Computed values

r2SCAN gives Cm2O2S in P-3m1 a volume per atom of 17.9 Å3/atom. r2SCAN predicts that Sn3Cu8Ca in P3m1 has a volume per atom of 15.5 Å3/atom. r2SCAN+U predicts that Pu2SrRb2O7 in Aem2 has a volume per atom of 17.3 Å3/atom. r2SCAN predicts that AlGe in Cmc21 has a volume per atom of 21.6 Å3/atom. r2SCAN+rVV10 gives C22H24Cd2N10O12S2 in P-1 a volume per atom of 10.5 Å3/atom. r2SCAN predicts that Zn3Pd2Hf in P6/mmm has a volume per atom of 15.7 Å3/atom. r2SCAN predicts that Ag5ZnSn in P4/mmm has a volume per atom of 18.6 Å3/atom. r2SCAN gives ScTi5Ga6 in C2/m a volume per atom of 16.0 Å3/atom. r2SCAN+U gives URb2CsO4 in C2/m a volume per atom of 21.0 Å3/atom. r2SCAN gives ZnPt2Pd2 in Immm a volume per atom of 14.8 Å3/atom. r2SCAN+rVV10 predicts that Ce2KS4 in Fd-3m has a volume per atom of 30.8 Å3/atom. r2SCAN predicts that Sn3Ga in Cmcm has a volume per atom of 26.5 Å3/atom. r2SCAN+rVV10 gives ZnFeSb6 in C2/m a volume per atom of 25.6 Å3/atom. r2SCAN+U+rVV10 predicts that FeRb4SbCl12 in P4/mmm has a volume per atom of 27.3 Å3/atom. r2SCAN+rVV10 predicts that InK6Te4Cl in P63mc has a volume per atom of 36.5 Å3/atom. Experimentally, it has a volume of 36.84 Å³/atom (298 K, diffraction). r2SCAN+rVV10 gives AgNiSb6 in C2/m a volume per atom of 26.4 Å3/atom. r2SCAN+U gives Fe7NbP12O48 in P1 a volume per atom of 13.0 Å3/atom. r2SCAN predicts that Sc3Y in Cmcm has a volume per atom of 27.0 Å3/atom. r2SCAN gives LaRh3Cu2 in P6/mmm a volume per atom of 16.5 Å3/atom. r2SCAN gives calcium hexaborate in P21/c a volume per atom of 10.2 Å3/atom. r2SCAN predicts that SnRu in Pm-3m has a volume per atom of 16.5 Å3/atom. r2SCAN+U gives Bi6CoO16S2 in C2 a volume per atom of 14.5 Å3/atom. Experimentally, Bi6CoO16S2 (C2) has a volume of 14.26 Å³/atom (293 K, diffraction). r2SCAN gives W2Ta4Ti3 in P-1 a volume per atom of 17.1 Å3/atom. r2SCAN gives RuNiCa2Si2 in P-4m2 a volume per atom of 19.0 Å3/atom. r2SCAN+rVV10 gives CsScGeCl6 in P312 a volume per atom of 33.0 Å3/atom. r2SCAN predicts that Pt7Pd3Mn2 in Fmmm has a volume per atom of 15.0 Å3/atom. r2SCAN gives Al6W in Cmcm a volume per atom of 16.7 Å3/atom. r2SCAN gives SrRuGa3 in C2/m a volume per atom of 20.2 Å3/atom. r2SCAN+rVV10 predicts that PtTa2Se4S2 in C2/m has a volume per atom of 21.5 Å3/atom. r2SCAN+rVV10 predicts that C16H17NO5S in P-1 has a volume per atom of 9.7 Å3/atom. r2SCAN gives Ta2CrPt9 in P4/mmm a volume per atom of 15.5 Å3/atom. r2SCAN gives AgNi2Ca8 in P-1 a volume per atom of 31.6 Å3/atom.